Task: estimate the SevenNet-l3i5 (machine-learned potential) result for Sr5In4Al (space group P4/mmm).
Answer: min. optical phonon freq. at Γ (imag. as negative) 31.32 cm-1

Q: What does hybrid DFT (HSE06) give for CO2 (space group P42/mnm)?
A: The calculated minimum direct band gap is 2.521 eV.

Task: estimate the GFN1-xTB (tight binding) result for monoclinic Ge1 Si1 (space group P21/m).
Answer: min. optical phonon freq. at Γ (imag. as negative) 69.01 cm-1

Q: What does DFT-PBE give for trigonal Cu2 Li1 (space group P-3m1) (lattice parameters set to LiAg2 values)?
A: The mean NN distance is 2.722 Å and the average distance from the Cu site to its 12 nearest neighbors is 2.859 Å.

Task: estimate the DFT-PBEsol result for cubic Ni1 Sc1 (space group Pm-3m) (lattice parameters set to NiTi values).
Answer: net magnetic moment μ 0.00 μB/atom

Q: What does DFT-PBE give for a sheet of Pt1 S2 Se4 Sn2 (biaxial in-plane strain ε = +1.6%)?
A: The ionization energy is 6.08 eV.

Q: What does DFT-PBE give for a sheet of CuCl2 (cupric chloride) (remark: doubtful)?
A: The electron affinity is 6.37 eV.

Task: estimate the DFT-PBE result for rhombohedral Si2 Ta1 Zr1 (space group R-3m) (remark: without LO-TO splitting).
Answer: highest-frequency Γ mode without LO–TO splitting 361 cm-1

Q: What does PBEsol+SOC give for a sheet of Hf1 Se4 Ta1?
A: The work function Φ is 4.91 eV.

Task: estimate the PET-OMat-S (machine-learned potential) result for CuSbSe2 (space group R3m).
Answer: formation energy from the elements -0.03 eV per atom
In the lab, CuSbSe2 (Pnma) shows a formation enthalpy of -0.255 eV/atom (298 K, EMF).

Q: What does MACE-MPA-0 (machine-learned potential) give for fcc cobalt?
A: The incompressibility is 206 GPa.
In the lab, it shows a bulk modulus of 182 GPa (300 K).

Q: What does PET-OMat-S (machine-learned potential) give for Sn5S2Se2Te (space group R-3m)?
A: The min. optical phonon freq. at Γ (imag. as negative) is -48.64 cm-1.

Q: What does DFT-PBE give for tetragonal C2 Ge1 Mn6 Sn1 (space group P4/mmm)?
A: The net magnetic moment μ is 0.64 μB/atom.
Measurements on MnSn0.166667Ge0.166667C0.333333 (alloy, Pm-3m) find a saturation moment per atom of 0.144 μB (1.8 K, isothermal magnetization M(H)).

Q: What does WC give for tetragonal Al1 Au1 I6 K2 (space group P4/mmm) (at 6 GPa)?
A: The average DOS within approximately ±0.2 eV of the Fermi level is 0.089 states/eV per atom.

Q: What does DFT (LDA) give for trigonal Al2 Cu1 (space group P-3m1) (+1.2% biaxial strain parallel to (0001))?
A: The average DOS within approximately ±0.2 eV of the Fermi level is 0.240 states/eV per atom and the Fermi-surface average of vF is 10.25 10⁵ m/s.

Q: What does optB88-vdW give for cubic Ir1 Mo1 Si1 (space group F-43m)?
A: The min. optical phonon freq. at Γ (imag. as negative) is 238.4 cm-1.